rocksalt barium sulfide
functional: diffusion Monte Carlo on cohesion (with LDA's fixed nodes, against r²SCAN)
DMC correction to the cohesive energy: -0.12 eV/atom

Lu6Mn23 (space group Fm-3m, No. 225), (111) surface plane
functional: DFT (r2SCAN)
surface energy: 1.69 J/m²

LiCdSb (space group F-43m)
functional: DFT (r2SCAN)
calculated energy band gap: 0.77 eV

RbCdGeAs2 (space group P-1, No. 2)
functional: r²SCAN+rVV10
net magnetic moment μ: 0.00 μ_B/atom

Lu2Ru (space group I4/mcm, No. 140)
functional: DFT (r2SCAN)
ΔHf: -0.41 eV/atom

ZnMnTi2O6 (space group R3)
functional: r²SCAN+U
cell volume per atom: 10.6 A^3/atom

LaAuSb2 (space group P4/nmm, No. 129)
functional: r²SCAN+rVV10
ΔHf: -0.87 eV/atom

RbSn3As3 (space group Pnma, No. 62)
functional: r²SCAN+rVV10
ΔHf: -0.33 eV/atom

HfTa3Ga2 (space group Fmm2, No. 42)
functional: DFT (r2SCAN)
calculated density: 13.77 g/cm^3
formation energy ΔEcp relative to the most competing phases: 21 meV per atom
energy of cohesion: 6.34 eV/atom
density of states at the Fermi level: 0.51 per eV per atom

barium arsenate (space group R-3m, No. 166)
functional: hybrid DFT (HSE06)
calculated energy band gap: 6.33 eV

L10 MnPd, (110) surface plane
functional: DFT (r2SCAN)
surface energy: 1.76 J/m²

Ni5Ge (space group Cmme), (110) surface
functional: DFT (r2SCAN)
surface energy: 1.81 J/m²

FeIr4 (space group I4/m)
functional: DFT (PBEsol)
magnetisation μ_0M calculated with the PBEsol functional: 0.00 T

Fe5Ge2 (space group C2/m, No. 12)
functional: r²SCAN+DMFT at 600 K with a fixed double counting
magnetic-ion character at the poorer band edge in DMFT, set to 0 if gapless or if a wide band determines the gap: 0.00 %
mean persistent Fe moment (DMFT): 1.53 μ_B

Ti3MoB4 (space group Amm2, No. 38)
functional: DFT (r2SCAN)
cell volume per atom: 10.4 A^3/atom

SrRu2O6 (space group P-31m)
functional: DFT (r2SCAN)
calculated Eg^dir: 1.05 eV
lab value: band gap = 0.4 eV (single crystal, 10 K, Ru L3 RIXS)

Li5GaF8 (space group Cmmm, No. 65)
functional: G0W0 from r²SCAN (with r²SCAN's spin-orbit coupling added)
calculated min. direct gap (G0W0, incl. SOC): 12.51 eV
calculated offset of the smallest direct gap above the band gap in G0W0 with SOC: 0.11 eV

Ba3CaTa2O9 (space group P-3m1)
functional: hybrid DFT (HSE06)
calculated energy band gap: 4.85 eV

TiCrMn (space group Amm2)
functional: DFT (r2SCAN)
shear modulus μ: 75 GPa
Young's modulus (Y): 182 GPa

LaNiGa (space group P2_1/c, No. 14), (011) surface plane, spin polarisation off
functional: DFT (r2SCAN)
surface energy: 1.16 J/m²

potassium tetrathiomolybdate (space group Pnma, No. 62)
functional: hybrid DFT (HSE06)
calculated Eg^dir: 2.09 eV

Pd2HfGa (space group P63/mmc)
functional: DFT (r2SCAN)
cell volume per atom: 16.8 A^3/atom

PbCd2Cl6 (space group P-31m, No. 162)
functional: r²SCAN+rVV10
calculated density: 4.42 g/cm^3
formation energy ΔEcp relative to the most competing phases: 25 meV per atom
energy of cohesion: 2.93 eV/atom

CsLiCl2 (space group P4/nmm, No. 129)
functional: hybrid DFT (HSE06)
calculated Eg^dir: 6.86 eV